## ordered In$_{0.875}$Al$_{0.125}$P (R3m, no. 160)
PET-MAD-S 1.6+D3(BJ) (machine-learned potential) results
shear modulus (Hill average): 31.35 GPa
Young's modulus (Hill average): 81.61 GPa
elastic constant C11: 117.5 GPa
elastic constant C12: 47.60 GPa
elastic constant C13: 39.51 GPa
elastic constant C33: 128.4 GPa

## KCsMg$_{2}$As$_{2}$ (P4mm, no. 99)
PET-OMAD-S (machine-learned potential) results
shear modulus (Hill average): 14.61 GPa
Young's modulus (Hill average): 35.59 GPa
elastic constant C11: 57.49 GPa
elastic constant C12: 6.66 GPa
elastic constant C13: 11.82 GPa
elastic constant C33: 25.04 GPa

## CaMn3O6 (R3)
PET-OMat-S (machine-learned potential) results
shear modulus (Hill average): 60.80 GPa
Young's modulus (Hill average): 158.7 GPa
elastic constant C11: 242.3 GPa
elastic constant C12: 112.5 GPa
elastic constant C13: 83.79 GPa
elastic constant C33: 192.0 GPa

## ordered Hf$_{0.5}$Zr$_{0.5}$B$_{2}$ (P6/mmm, no. 191)
PET-OMAD-S (machine-learned potential) results
shear modulus (Hill average): 206.0 GPa
Young's modulus (Hill average): 472.1 GPa
elastic constant C11: 526.8 GPa
elastic constant C12: 50.05 GPa
elastic constant C13: 123.4 GPa
elastic constant C33: 362.6 GPa
measured: Hf0.5Zr0.5B2 (alloy, P6/mmm): Young's modulus = 528.2 GPa (98% dense, micro-indentation)

## Al$_{2}$ZrO$_{5}$ (Cmcm, no. 63)
MACE-MPA-0 (machine-learned potential) results
shear modulus (Hill average): 72.39 GPa
Young's modulus (Hill average): 187.6 GPa
Poisson's ratio (Hill average): 0.296
longitudinal speed of sound in a polycrystal: 7.856 km/s
transverse speed of sound in a polycrystal: 4.231 km/s
elastic Debye temperature: 622.0 K

## NbV$_{2}$C$_{2}$ (R$\bar{3}$m, no. 166)
MACE-MPA-0 (machine-learned potential) results
shear modulus (Hill average): 112.5 GPa
Young's modulus (Hill average): 290.2 GPa
elastic constant C11: 420.2 GPa
elastic constant C12: 110.4 GPa
elastic constant C13: 151.4 GPa
elastic constant C33: 401.2 GPa

## Li$_{2}$ZnSi (F$\bar{4}$3m, no. 216)
PET-OMAD-S (machine-learned potential) results
shear modulus (Hill average): 40.06 GPa
Young's modulus (Hill average): 97.94 GPa
elastic constant C11: 86.71 GPa
elastic constant C12: 44.88 GPa
elastic constant C44: 61.78 GPa
Poisson's ratio (Hill average): 0.223

## Ca$_{4}$In (I4/m, no. 87)
GGA-PBEsol results
shear modulus (Hill average): 8.82 GPa
Young's modulus (Hill average): 23.43 GPa
elastic constant C11: 31.95 GPa
elastic constant C12: 16.58 GPa
elastic constant C13: 16.99 GPa
elastic constant C33: 41.46 GPa

## BaCdBiH (P3m1, no. 156)
MACE-MPA-0 (machine-learned potential) results
shear modulus (Hill average): 16.63 GPa
Young's modulus (Hill average): 42.53 GPa
elastic constant C11: 64.52 GPa
elastic constant C12: 24.98 GPa
elastic constant C13: 19.20 GPa
elastic constant C33: 41.20 GPa

## AgSeO3 (P2_1/m, no. 11)
MACE-MPA-0 (machine-learned potential) results
shear modulus (Hill average): 23.60 GPa
Young's modulus (Hill average): 62.13 GPa
Poisson's ratio (Hill average): 0.316
longitudinal speed of sound in a polycrystal: 3.914 km/s
transverse speed of sound in a polycrystal: 2.029 km/s
elastic Debye temperature: 283.2 K

## gallium nitride (P4$_{2}$/mnm, no. 136)
r²SCAN results
shear modulus (Hill average): 89.02 GPa
Young's modulus (Hill average): 230.1 GPa
energy relative to the wurtzite structure: 56.54 meV/atom
Poisson's ratio (Hill average): 0.293
Vickers hardness (empirical estimate): 13.44 GPa
measured: GaN (P63mc): shear modulus = 118 GPa, Young's modulus = 290 GPa; GaN (phase not stated): Vickers hardness = 10.8 GPa (single crystal, 298 K, 0.5 N load); GaN (wurtzite, P63mc): Poisson's ratio = 0.23

## Cs$_{2}$Rb$_{2}$Br$_{3}$I (Cmmm, no. 65)
PET-OMAD-S (machine-learned potential) results
shear modulus (Hill average): 5.34 GPa
Young's modulus (Hill average): 14.01 GPa
highest zone-centre vibration of the computed cell: 90.37 cm⁻¹
energy of mixing from Rb4Br3I and Cs4Br3I in the Cmmm structure: 5.080 meV/atom
Poisson's ratio (Hill average): 0.312
longitudinal speed of sound in a polycrystal: 2.311 km/s

## HfAgCuIn (F-43m)
PET-MAD-S 1.6 (machine-learned potential) results
shear modulus (Hill average): 38.50 GPa
Young's modulus (Hill average): 103.8 GPa
elastic constant C11: 141.1 GPa
elastic constant C12: 100.3 GPa
elastic constant C44: 58.85 GPa
Poisson's ratio (Hill average): 0.348

## Ta$_{4}$GaSiN$_{2}$ (P$\bar{6}$m2, no. 187)
PET-OMat-S (machine-learned potential) results
shear modulus (Hill average): 75.03 GPa
Young's modulus (Hill average): 201.5 GPa
elastic constant C11: 261.1 GPa
elastic constant C12: 184.6 GPa
elastic constant C13: 174.8 GPa
elastic constant C33: 349.1 GPa

## Cs$_{5}$AgCl$_{4}$ (I4/mmm, no. 139)
PET-MAD-S 1.6 (machine-learned potential) results
shear modulus (Hill average): 6.27 GPa
Young's modulus (Hill average): 16.20 GPa
elastic constant C11: 21.00 GPa
elastic constant C12: 13.91 GPa
elastic constant C13: 4.07 GPa
elastic constant C33: 30.15 GPa

## Ba$_{2}$SrB$_{2}$O$_{6}$ (R$\bar{3}$m, no. 166)
r²SCAN results
shear modulus (Hill average): 32.10 GPa
Young's modulus (Hill average): 85.29 GPa
elastic constant C11: 169.3 GPa
elastic constant C12: 87.76 GPa
elastic constant C13: 52.64 GPa

## InGa$_{5}$NP$_{4}$As (R3, no. 146)
GGA-PBEsol results
shear modulus (Hill average): 49.05 GPa
Young's modulus (Hill average): 123.8 GPa
elastic constant C11: 155.7 GPa
elastic constant C12: 56.30 GPa
elastic constant C13: 42.13 GPa
elastic constant C33: 187.6 GPa

## Be$_{2}$ZnCdS$_{4}$ (Pm, no. 6)
GGA-PBEsol results
shear modulus (Hill average): 39.13 GPa
Young's modulus (Hill average): 100.9 GPa
Poisson's ratio (Hill average): 0.289
longitudinal speed of sound in a polycrystal: 5.874 km/s
transverse speed of sound in a polycrystal: 3.199 km/s

## MgCaTe2 (P4/mmm)
PBEsol+D3 results
shear modulus (Hill average): 29.94 GPa
Young's modulus (Hill average): 74.07 GPa
elastic constant C11: 84.74 GPa
elastic constant C12: 36.30 GPa
elastic constant C13: 18.64 GPa
elastic constant C33: 105.8 GPa

## lanthanum hafnate (C2/m, no. 12)
GGA-PBEsol results
shear modulus (Hill average): 24.77 GPa
Young's modulus (Hill average): 69.03 GPa
Poisson's ratio (Hill average): 0.393
longitudinal speed of sound in a polycrystal: 4.701 km/s
transverse speed of sound in a polycrystal: 1.971 km/s

## Sc$_{3}$PdGa$_{3}$Ge$_{2}$ (P$\bar{6}$2m, no. 189)
SevenNet-0 (machine-learned potential) results
shear modulus (Hill average): 22.83 GPa
Young's modulus (Hill average): 63.16 GPa
elastic constant C11: 110.8 GPa
elastic constant C12: 77.32 GPa
elastic constant C13: 74.53 GPa
elastic constant C33: 141.2 GPa

## Y$_{3}$LuB$_{4}$ (Cm, no. 8)
PET-OMAD-S (machine-learned potential) results
shear modulus (Hill average): 51.95 GPa
Young's modulus (Hill average): 126.2 GPa
highest zone-centre vibration of the computed cell: 914.1 cm⁻¹
energy of mixing from YB and LuB in the Cmcm structure: 26.16 meV/atom
Poisson's ratio (Hill average): 0.215
longitudinal speed of sound in a polycrystal: 4.945 km/s

## Ni$_{2}$AuGa (P4/mmm, no. 123)
SevenNet-0 (machine-learned potential) results
shear modulus (Hill average): 33.59 GPa
Young's modulus (Hill average): 93.71 GPa
elastic constant C11: 183.2 GPa
elastic constant C12: 117.1 GPa
elastic constant C13: 138.2 GPa
elastic constant C33: 190.9 GPa

## Sc$_{3}$In$_{3}$Al$_{2}$N$_{8}$ (P2/m, no. 10)
PET-OMat-S (machine-learned potential) results
shear modulus (Hill average): 106.3 GPa
Young's modulus (Hill average): 268.1 GPa
highest zone-centre vibration of the computed cell: 633.8 cm⁻¹
Poisson's ratio (Hill average): 0.261
longitudinal speed of sound in a polycrystal: 7.465 km/s
transverse speed of sound in a polycrystal: 4.245 km/s

## Ti$_{3}$Mo$_{3}$PtAl (R3, no. 146)
PET-MAD-S 1.6 (machine-learned potential) results
shear modulus (Hill average): 85.60 GPa
Young's modulus (Hill average): 221.5 GPa
elastic constant C11: 287.6 GPa
elastic constant C12: 116.8 GPa
elastic constant C13: 130.4 GPa
elastic constant C33: 279.4 GPa

## Ba$_{2}$NI (R$\bar{3}$m, no. 166)
PET-OMAD-S (machine-learned potential) results
shear modulus (Hill average): 19.52 GPa
Young's modulus (Hill average): 49.77 GPa
elastic constant C11: 58.41 GPa
elastic constant C12: 24.68 GPa
elastic constant C13: 24.34 GPa
elastic constant C33: 69.16 GPa

## Sn$_{2}$GeSiO$_{8}$ (Imm2, no. 44)
PET-MAD-S 1.6 (machine-learned potential) results
shear modulus (Hill average): 109.3 GPa
Young's modulus (Hill average): 281.3 GPa
Poisson's ratio (Hill average): 0.287
longitudinal speed of sound in a polycrystal: 7.660 km/s
transverse speed of sound in a polycrystal: 4.184 km/s
elastic Debye temperature: 637.8 K

## RaHfO$_{3}$ (Pm$\bar{3}$m, no. 221)
PET-MAD-S 1.6 (machine-learned potential) results
shear modulus (Hill average): 81.06 GPa
Young's modulus (Hill average): 205.4 GPa
elastic constant C11: 271.1 GPa
elastic constant C12: 84.56 GPa
elastic constant C44: 73.81 GPa
Poisson's ratio (Hill average): 0.267

## Ba$_{2}$PdO$_{4}$ (Cmmm, no. 65)
GGA-PBEsol results
shear modulus (Hill average): 34.76 GPa
Young's modulus (Hill average): 91.95 GPa
Poisson's ratio (Hill average): 0.323
longitudinal speed of sound in a polycrystal: 4.921 km/s
transverse speed of sound in a polycrystal: 2.518 km/s
elastic Debye temperature: 313.3 K

## Sr$_{6}$HfO$_{8}$ (Fm$\bar{3}$m, no. 225)
GGA-PBEsol results
shear modulus (Hill average): 59.19 GPa
Young's modulus (Hill average): 146.8 GPa
elastic constant C11: 179.0 GPa
elastic constant C12: 51.51 GPa
elastic constant C44: 56.35 GPa

## Fe$_{2}$PbO$_{4}$ (Fd$\bar{3}$m, no. 227)
HSE results
remark: not the ground state
shear modulus (Hill average): 24.04 GPa
Young's modulus (Hill average): 68.50 GPa
elastic constant C11: 184.3 GPa
elastic constant C12: 135.1 GPa
elastic constant C44: 23.67 GPa
largest spin moment on one atom: 4.187 μB

## Pt4InGa3Ge4 (P-43m)
MACE-MPA-0 (machine-learned potential) results
shear modulus (Hill average): 21.29 GPa
Young's modulus (Hill average): 59.55 GPa
elastic constant C11: 118.9 GPa
elastic constant C12: 87.38 GPa
elastic constant C44: 26.02 GPa
Poisson's ratio (Hill average): 0.399